Within r²SCAN, MgPbSe2 (No. 123) is found to have a calculated density of 6.303 g/cm³, a mean nearest-neighbour distance of 2.947 Å, an average distance from Pb to its 6 nearest neighbors of 2.949 Å and an average distance from Mg to its 6 nearest neighbors of 2.949 Å. W7Ta (No. 115) was studied in GGA-PBE, where its D(E) averaged from about 0.2 eV below to about 0.2 eV above EF equals 0.439 states/eV per atom. Within GLLB-SC, zinc-blende InP (-0.75% [001] uniaxial strain) is found to have a computed lowest direct bandgap of 1.435 eV. Experimentally, unstrained InP (zincblende, F-43m) has a band gap of 1.34 eV (300 K, direct). antifluorite Li2Se was studied in GGA-PBEsol, where its cell parameter a equals 5.947 Å, its calculated density equals 2.933 g/cm³, its mean nearest-neighbour distance equals 2.575 Å, its shortest Se nearest-neighbour distance equals 2.575 Å and its longest Se bond length in the first coordination shell equals 2.575 Å. In experiments on Li2Se (Fm-3m), a = 6.017 Å (295 K) and the density is 2.83 g/cm³ (fluorite, X-ray). Within PET-OMAD-S (machine-learned potential), ZnCdS2 (P-4m2) is found to have a compression modulus of 67 GPa. rock-salt SrSe (at 2 GPa) was studied in PBEsol0, where its computed VBM–CBM gap equals 3.90 eV. Experimentally, SrSe (NaCl type, Fm-3m) at ambient pressure has a band gap of 3.81 eV (single crystal, 2 K, indirect, X conduction band to Γ valence band). fluorite-type LaH2 was studied in LDA, where its volume equals 14.3 A^3/atom. When LaH2 (Fm-3m) is measured, the volume is 15.09 Å³/atom (diffraction). GaAlAs2 (No. 156) was studied in GGA-PBEsol, where its cell parameter a equals 4.011 Å, its c-axis length equals 6.600 Å, its calculated density equals 4.452 g/cm³, its mean nearest-neighbour distance equals 2.460 Å, its shortest Ga nearest-neighbour distance equals 2.464 Å and its longest Ga bond length in the first coordination shell equals 2.471 Å. Within r²SCAN, MoWC (No. 31) (remark: without LO-TO splitting) is found to have a top zone-centre optical mode of 692 cm⁻¹. HfTiC2 (No. 123) was studied in GGA-PBEsol, where its ΔEf equals -0.90 eV per atom. wurtzite ZnO (No. 186) was studied in HSE06@PBE, where its computed VBM–CBM gap equals 2.57 eV. As measured, ZnO (P63mc) has a band gap of 3.37 eV (300 K). Within GGA-PBEsol, IrO2 (No. 136) is found to have a volume of 10.5 A^3/atom. Experimentally, it has a volume of 10.68 Å³/atom (diffraction). Within LDA, Cs2AuSbCl6 (No. 225) (keeping the Cs2AgSbCl6 lattice) (remark: doubtful: the gap is so narrow that the bands may be crossed or inverted) is found to have a computed VBM–CBM gap of 0.07 eV. Within LAK, hcp Mg is found to have a volume of 22.3 A^3/atom. Measurements on it find a volume of 23.24 Å³/atom (diffraction). TaNbMo2 (P2/m) was studied in r²SCAN, where its minimum optical phonon frequency ω_min at the Γ point (imaginary modes negative) equals 143.9 cm⁻¹. HfZr3N4 (P-6m2) was studied in GGA-PBEsol, where its volume equals 11.7 A^3/atom. Within PET-OMat-S (machine-learned potential), SrAs2O6 (No. 162) is found to have a minimum optical phonon frequency ω_min at the Γ point (imaginary modes negative) of 115.4 cm⁻¹, an isotropic average of the lattice thermal conductivity tensor at 300 K of 10.39 W/(m K), a κ_lat ⊥ c at 300 K of 12.67 W/(m K), a c-axis phonon thermal conductivity κph at T = 300 K of 5.818 W/(m K) and a Tr(κL)/3 at 300 K with zero isotopic mass variance of 10.42 W/(m K). MgAg2Cd (No. 225) was studied in LDA, where its volume equals 17.0 A^3/atom. In experiments on it, the volume is 18.29 Å³/atom (diffraction). Within GGA-PBEsol, MoSiC2 (No. 186) is found to have a compression modulus of 224 GPa. Within LDA, Cu3Au-type PtCu3 ((111) biaxial strain, ε = -0.75%) is found to have a computed VBM–CBM gap of 0.00 eV. Experimentally, unstrained PtCu3 (ordered L1_2, Pm-3m) has a band gap of 0 eV (metallic, no gap). alpha-Sn (No. 227) (+2.25% equibiaxial strain in (110), other strain components zero) was studied in MS2, where its computed VBM–CBM gap equals 0.00 eV. In experiments on unstrained Sn (α, Fd-3m), the band gap is 0.0 eV (300 K). Within r²SCAN, L12 ScAl3 (No. 221) is found to have a D(E) averaged from about 0.2 eV below to about 0.2 eV above EF of 0.301 states/eV per atom, a mean Fermi velocity ⟨vF⟩ of 7.839 10⁵ m/s, an orientationally averaged unscreened plasma frequency of 5.931 eV and a directionally averaged resistivity–mean free path product of 13.16 10⁻¹⁶ Ω m². Within rSCAN, ScInN2 (No. 115) ((001) biaxial strain, ε = -0.5%) is found to have a hole effective mass (harmonic mean over directions) of 1.101 m_e, an energy relative to the unstrained structure of 0.275 meV/atom and a mean in-plane stress (negative in compression) of -0.761 GPa. L12 Ni3Si (+0.8% [111] uniaxial strain) was studied in GGA-PBEsol, where its minimum optical phonon frequency ω_min at the Γ point (imaginary modes negative) equals 204.2 cm⁻¹.